Computed values

Al6P3As2Sb (space group Cm) by PBEsol+D3 => average volume per atom 22.5 Å³/atom
TaNb4CN4 (space group Amm2), at 12 GPa by PET-OMat-S (machine-learned potential) => average volume per atom 10.8 Å³/atom
MgZn6O7 (space group C2/m), uniaxial [010] strain of -2.4% by rigid-ion Morse (force field) => average volume per atom 9.0 Å³/atom
ordered Mg0.2Zn0.8O (space group R3m) by SevenNet-0 (machine-learned potential) => average volume per atom 12.4 Å³/atom
Nb3AlC2 (space group P6_3/mmc), uniaxial [0001] strain of -1.5% by MACE-MPA-0 (machine-learned potential) => average volume per atom 13.6 Å³/atom
Ti6IrAu (space group Pm-3), +1.5% uniaxial strain along [001] by PBEsol => average volume per atom 15.7 Å³/atom
ordered AlTe0.5Se0.25S0.25 (space group P3m1) by SevenNet-l3i5+D3(BJ) (machine-learned potential) => average volume per atom 27.8 Å³/atom
VO2 (space group I4/mmm), (100) biaxial strain, ε = -0.5% by MACE-MPA-0 (machine-learned potential) => average volume per atom 24.4 Å³/atom [experimental value: unstrained VO2 (P21/c): volume 9.84 Å³/atom (diffraction)]
CsCl-type ZrCu, (001) biaxial strain, ε = -1.5% by CHGNet 0.3.0 (machine-learned potential) => average volume per atom 17.5 Å³/atom
HfNbTi2Si4 (space group Pmm2), at 6 GPa by PET-MAD-S 1.6 (machine-learned potential) (remark: doubtful: the cell's symmetry or starting geometry may have kept it from a lower structure) => average volume per atom 14.9 Å³/atom
Na2Mn3InO8 (space group R-3m) by PBE+U => average volume per atom 12.3 Å³/atom
ScZnInO4 (space group R3m), (11-20) biaxial strain, ε = +2.25% by r2SCAN => average volume per atom 13.0 Å³/atom
CdO (space group Fm-3m) by SevenNet-l3i5 (machine-learned potential) => average volume per atom 13.7 Å³/atom [experimental value: volume 12.94 Å³/atom (diffraction)]
ordered K0.8Na0.2Cl (space group I4/mmm), at 4 GPa by SevenNet-0 (machine-learned potential) => average volume per atom 26.4 Å³/atom
R8 Si (space group R-3) by GFN1-xTB (tight binding) => average volume per atom 19.9 Å³/atom [experimental value: Si (Fd-3m): volume 20.02 Å³/atom (298 K, diffraction)]
ordered Cd0.5Zn0.5Se0.5Te0.5 (space group Pmm2), (100) biaxial strain, ε = -2.4% by PBE => average volume per atom 28.8 Å³/atom
wurtzite CuCl, (0001) biaxial strain, ε = -3% by LDA => average volume per atom 17.7 Å³/atom [experimental value: unstrained CuCl (P63mc): volume 21.25 Å³/atom (diffraction)]
TiNbAlC (space group P-6m2) by PBEsol => average volume per atom 13.9 Å³/atom
In4GaAl2P7 (space group R3m), uniaxial [0001] strain of -2% by MACE-MPA-0+D3(BJ) (machine-learned potential) => average volume per atom 23.2 Å³/atom
h-TmMnO3 by PBE+U => average volume per atom 12.4 Å³/atom
Sr2ZrPbO6 (space group Fm-3m) by MACE-MPA-0 (machine-learned potential) => average volume per atom 15.2 Å³/atom
ordered Cd0.5Zn0.5S (space group P3m1), (0001) biaxial strain, ε = -1.5% by PET-OMat-S (machine-learned potential) => average volume per atom 22.6 Å³/atom
NaLaZr2O6 (space group Amm2) by r2SCAN => average volume per atom 14.1 Å³/atom
SnPb5Si2 (space group P3m1) by PW91 => average volume per atom 36.0 Å³/atom